Q: What does MACE-MPA-0+D3(BJ) (machine-learned potential) give for LaScSi₂O₇ (No. 5)?
A: The E_f is -3.41 eV per atom.

When unstrained Cu2TlSe2 (I4/mmm) is measured, c = 14.03 Å (single crystal, single-crystal X-ray diffraction).
Q: What does GGA-PBEsol give for Cu₂TlSe₂ (No. 139) (+1.2% biaxial strain parallel to (100))?
A: The length of lattice vector c is 14.30 Å, the crystallographic density D_x is 7.933 g/cm^3, the nearest-neighbor distance averaged over all atoms is 2.622 Å, the shortest Tl nearest-neighbour distance is 3.361 Å, the longest Tl–X distance (X = first-shell neighbor) is 3.361 Å and the lattice strain perpendicular to the (100) planes is -0.982 %.

Task: estimate the GGA-PBEsol result for BaPbTi₂O₆ (No. 38) (remark: doubtful).
Answer: direction-averaged hole mass m_h (harmonic mean) 1.228 m0

Q: What does PBE+D3(BJ) give for Al4P3Sb (R3m)?
A: The calculated min. direct gap is 0.629 eV.

Q: What does HSE06@PBE give for CaNbAsO₆ (No. 149)?
A: The calculated E_gap is 4.11 eV.

Task: estimate the MACE-MPA-0 (machine-learned potential) result for In3AlO6 (Cm) (remark: without LO-TO splitting).
Answer: top zone-centre optical mode 671 1/cm

Task: estimate the GGA-PBEsol result for HfTiN₂ (No. 123) (-1% biaxial strain parallel to (001)) (remark: without LO-TO splitting).
Answer: top zone-centre optical mode 604 1/cm

Q: What does GGA-PBE give for Al₂AsSb (No. 21)?
A: The cell volume per atom is 26.8 Å^3/atom.

Q: What does PBE+D3(BJ) give for Se (No. 152) (-2% biaxial strain parallel to (0001))?
A: The lattice strain perpendicular to the (0001) planes is 1.160 %.

Q: What does SCAN give for NbMnSi (P-62m)?
A: The net spin moment is 0.77 μB/atom.

Q: What does rSCAN give for Cd₆SeTe₅ (No. 10) (remark: doubtful)?
A: The DOS near E_F (about ±0.4 eV) is 0.211 states/eV per atom.

Task: estimate the GGA-PBEsol result for MgAg₂In (No. 225) (remark: doubtful: the k-mesh, or the interpolation on it, may be too coarse).
Answer: DOS near E_F (about ±0.2 eV) 0.201 states/eV per atom and average Fermi velocity 14.38 10⁵ m/s

Task: estimate the r²SCAN result for Sr₃MgO₄ (No. 123) (same cell size and shape as Ca₃MgO₄).
Answer: elastic modulus C33 450.8 GPa, elastic modulus C44 43.05 GPa, Poisson's ratio from the Hill-averaged bulk and shear moduli 0.334, longitudinal sound velocity v_l (polycrystalline) 7.536 km/s, isotropic aggregate V_S 3.762 km/s and Debye temperature derived from elastic moduli 536.7 K

Q: What does GGA-PBE give for Li3Bi (Fm-3m) (at 2 GPa)?
A: The cell volume per atom is 17.9 Å^3/atom.

Task: estimate the GGA-PBE result for Rb₆PAs (No. 187).
Answer: E_f -0.21 eV per atom

Task: estimate the GGA-PBEsol result for Fe₄PtNi₅ (No. 10).
Answer: shortest Ni nearest-neighbour distance 2.446 Å and longest Ni–X distance (X = first-shell neighbor) 2.588 Å